## cubic PdSiSe (space group P2$_1$3)
r2SCAN+rVV10 results
net moment: 0.00 μB/atom

## rhombohedral TaMgNdPbO$_6$ (space group R3), $\mathrm{N_{O}}$ defect
r2SCAN, against HSE06's band edges results
remark: 4f levels left out
defect's donor level, below the conduction-band bottom: 3.47 eV
defect's acceptor level, above the valence-band top: 1.23 eV
depth of N's deepest level: 1.23 eV

## (01$\bar{1}$8)-oriented rhombohedral Bi$_2$NiSc$_2$ surface (space group R3m), non-spin-polarized
r2SCAN+rVV10 results
surface energy: 1.11 J/m2

## La2OsSe (space group R-3m)
DFT (r2SCAN) results
theoretical band gap: 0.00 eV

## (11$\bar{2}$6)-oriented rhombohedral ScAg$_3$Sb$_2$S$_6$ surface (space group R3)
r2SCAN+rVV10 results
remark: perhaps lowered by a distortion
surface energy: 0.42 J/m2

## hexagonal ReCuN$_2$ (space group P$\bar{6}$m2)
DFT (r2SCAN) results
energy of formation: -0.17 eV/atom

## rhombohedral Hf$_2$CaN$_2$ (space group R$\bar{3}$m)
DFT (r2SCAN) results
volume: 15.3 Å³/atom

## rhombohedral Sc$_3$YRb$_4$S$_8$ (space group R$\bar{3}$m)
DFT (r2SCAN) results
energy of formation: -2.03 eV/atom

## Si6C6H7 (space group Cm)
hybrid DFT (HSE06) results
theoretical least direct gap: 4.34 eV

## La3NiInS7 (space group P63), (21-31) surface
DFT (r2SCAN) results
remark: may be polar
surface energy: 0.70 J/m2

## Gd12YCu3O24 (space group P-1)
hybrid DFT (HSE06) results
energy of formation: -2.92 eV/atom

## trigonal Ga$_4$BaO$_7$ (space group P$\bar{3}$1c)
DFT (r2SCAN) results
energy above competing phases: -5 meV/atom

## monoclinic Ir$_9$Rh$_{14}$Tb$_8$Ba$_4$ (space group P2/m)
DFT (r2SCAN) results
density: 12.51 g/cm³
energy above competing phases: 106 meV/atom
states at Fermi level: 0.67 per eV per atom

## VMoO5 (space group P4/n)
r2SCAN+U results
volume: 13.4 Å³/atom
experiment: volume 13.30 Å³/atom (diffraction)

## Ti4ON (space group P-3m1)
DFT (r2SCAN) results
shear modulus: 121 GPa
Young's modulus: 302 GPa

## rhombohedral ordered Mg$_{0.5}$Zn$_{0.5}$Al$_2$O$_4$ (space group R3m)
DFT (r2SCAN) results
shear modulus: 116 GPa
Young's modulus: 293 GPa

## rhombohedral Nb$_3$YO$_6$ (space group R$\bar{3}$)
hybrid DFT (HSE06) results
theoretical least direct gap: 1.03 eV

## cubic Hf$_6$ScN$_8$ (space group Fm$\bar{3}$m)
r2SCAN+rVV10 results
shear modulus: 189 GPa
Young's modulus: 457 GPa

## monoclinic ZnGeO$_3$ (space group C2/m)
DFT (r2SCAN) results
volume: 10.4 Å³/atom

## (100)-oriented monoclinic TiCl$_4$ surface (space group P2$_1$/c)
DFT (r2SCAN) results
remark: on (100), nearest to Cl and Ti
barrier to splitting gaseous H2 in r2SCAN: 1.81 eV
transition-state energy for splitting H2 in r2SCAN: 1.81 eV
energy of H2's fragments side by side in r2SCAN: 1.76 eV

## RhTe (space group P21/c)
r2SCAN+rVV10 results
density: 9.51 g/cm³
energy above competing phases: -24 meV/atom
cohesive energy: 4.57 eV/atom
states at Fermi level: 0.45 per eV per atom

## (110)-oriented tetragonal Al$_4$Co$_5$Fe surface (space group P4/mmm)
DFT (r2SCAN) results
adsorption energy of whole H2O in r2SCAN: -0.45 eV

## tetragonal ZrBa$_2$Se$_4$ (space group I4/mmm)
hybrid DFT (HSE06) results
theoretical least direct gap: 1.05 eV
theoretical band gap with spin-orbit coupling: 0.85 eV

## CaRuSb (space group P4/nmm)
DFT (r2SCAN) results
energy of formation: -0.63 eV/atom

## tetragonal GaNaSi$_2$O$_6$ (space group P4$_3$2$_1$2)
hybrid DFT (HSE06) results
theoretical least direct gap: 6.22 eV

## Co3Ni4ZnGa4 (space group P-3m1)
DFT (r2SCAN) results
shear modulus: 57 GPa
Young's modulus: 154 GPa

## (33$\bar{1}$)-oriented monoclinic ZnLi$_4$TeO$_6$ surface (space group C2)
DFT (r2SCAN) results
surface energy: 0.99 J/m2

## tetragonal Ga$_3$BaLiN$_4$ (space group P4$_2$/m)
r2SCAN+rVV10 results
density: 5.95 g/cm³
energy above competing phases: 23 meV/atom
cohesive energy: 4.28 eV/atom

## monoclinic Zn$_6$La$_{12}$CsGe$_5$AsO$_{13}$ (space group Pm)
DFT (r2SCAN) results
shear modulus: 46 GPa
Young's modulus: 117 GPa

## ZnCs₂O₂ (space group I4/mmm, tetragonal)
r2SCAN+rVV10 results
bulk modulus: 29 GPa

## trigonal Ti$_4$Hf$_{15}$C$_{16}$As$_4$ (space group P$\bar{3}$m1)
r2SCAN+rVV10 results
volume: 13.1 Å³/atom

## trigonal CaBAsO$_5$ (space group P3$_1$), neutral $\mathrm{V_{O}}$ defect
DFT (r2SCAN) results
change of the net moment by a vacancy: 0.00 μB